DFT results

According to r2SCAN, Ag$_{6}$CaY$_{5}$ (021) (Cmmm, no. 65) has a surface formation energy of 1.05 J/m^2.

According to r2SCAN, Bi$_{4}$CaTi$_{3}$ (Fmmm, no. 69) has a magnetic moment per atom of 0.00 μB/atom.

At the r2SCAN+U level, Ca$_{2}$O$_{4}$V (I4/mmm, no. 139) shows a calculated smallest direct gap of 0.94 eV.

As measured, BiS2 (C2/m) has an optical gap of 1.1 eV (at an unstated temperature, by UV-Vis-NIR spectroscopy). At the HSE06 level, BiS2 (C2/m) shows a calculated band gap of 1.65 eV.

According to r2SCAN+rVV10, Te$_{4}$V$_{5}$ (C2/m, no. 12) has a magnetic moment per atom of 0.31 μB/atom.

At the r2SCAN level, CeTh2O6 (Immm) shows a depth of the hole polaron level of 0.94 eV and a self-trapping energy of the hole polaron of 0.222 eV.

According to a hydrogen-like model (on r2SCAN's band mass), a Si-for-Ga substitution in hexagonal GaN (remark: a hydrogen-like estimate) has a distance of the deepest charge transition level from the closer band edge, calculated with HSE06 of 0.03 eV and an ionisation energy of the Si donor (E$_{CBM}$ − E$_{D}$) from HSE06 of 0.03 eV.

At the r2SCAN level, Al$_{8}$Fe$_{4}$Hf (I4/mmm, no. 139) shows a K$_{0}$ of 132 GPa.

At the r2SCAN level, the (100) surface of HfCo3Si2 (C2/m) (remark: on the second side of (100), with the saddle 0.65 eV below the gas) shows a dissociative adsorption barrier of gas-phase H$_{2}$O (r2SCAN) of 0.00 eV.

According to the study of a defect in HSE06 (with r2SCAN's lattice and size correction), V on Cr's site in Ba2CrO5 (C2/m) has a HSE06 defect acceptor level above the VBM of 1.06 eV and a distance of the deepest charge transition level from the closer band edge, calculated with HSE06 of 1.06 eV.

According to HSE06, Ba$_{3}$OTe$_{2}$ (Pnma, no. 62) has a calculated smallest direct gap of 2.46 eV and a calculated SOC-corrected band gap of 2.29 eV.

At the r2SCAN level, HfMn (111) (Fd$\bar{3}$m, no. 227) shows an adsorption energy E$_{ads}$ of O at the r2SCAN level of -3.64 eV, an adsorption energy E$_{ads}$ of C at the r2SCAN level of 0.97 eV and a r2SCAN adsorption energy of C relative to that of O of 4.61 eV.